Computed values

1. CaCdF2Cl2 [P2/m]: r2SCAN+D3(BJ) average electron effective mass 0.51 m_0
2. stannite-type copper manganese tin selenide, (001) plane strained biaxially by +1%: PBEsol+DMFT largest persistent d-electron local moment in the paramagnet 4.488 Bohr magnetons, largest instantaneous d-shell moment m_inst 4.532 Bohr magnetons
3. ordered GaP₀.₈Sb₀.₂ [Imm2], (100) plane strained biaxially by -0.5%: GGA-PBEsol minimum optical phonon frequency ω_min at the Γ point (imaginary modes negative) 53.86 cm^-1
4. TiPdAuIn [F-43m]: HSE06 hybrid DFT density of states within about 0.2 eV of the Fermi energy 0.419 states/eV per atom, average Fermi velocity 5.734 10⁵ m/s
5. Cu-In-Sn compound CuInSn [F4̄3m]: GGA-PBEsol (remark: without LO-TO splitting) ω_max(Γ) 148 cm^-1
6. RbK3N4F2 [Cm], at 15 GPa: r2SCAN+SOC density of states within about 0.2 eV of the Fermi energy 0.326 states/eV per atom
7. Ag4Zr2Se3S3 [Cm]: r2SCAN meta-GGA (remark: without LO-TO splitting) ω_max(Γ) 353 cm^-1
8. IrPS [P2₁3], +3.6% [001] uniaxial strain: evGW0@r2SCAN computed band gap 2.27 eV
9. MgLa2Al [Fm-3m]: DFT-LDA density of states within about 0.2 eV of the Fermi energy 0.809 states/eV per atom, average Fermi velocity 3.098 10⁵ m/s, Voigt–Reuss–Hill shear modulus 27.23 GPa, isotropic Young's modulus in the Voigt–Reuss–Hill (VRH) scheme 68.51 GPa, elastic stiffness coefficient c11 63.94 GPa, elastic stiffness coefficient c12 38.73 GPa
10. L12 CrPt₃, (110) plane strained biaxially by +2.25%: MS2 net magnetic moment μ 0.69 μ_B/atom [experimental value: CrPt3 (Pm-3m): net moment = 0.63 μB/atom (from the magnetisation, on an annealed alloy)]
11. Cd4Zn2Se3STe2 [C2]: DFT-LDA (remark: doubtful: it includes the strain energy of another functional's geometry) mixing enthalpy with respect to I4̄m2 Cd₂ZnS₂Te and I4̄m2 Cd₂ZnSe₂Te 1.405 meV atom⁻¹
12. In3AlAs3Bi [R3m]: PET-MAD-S 1.6 (machine-learned potential) mean atomic volume 29.1 Å³/atom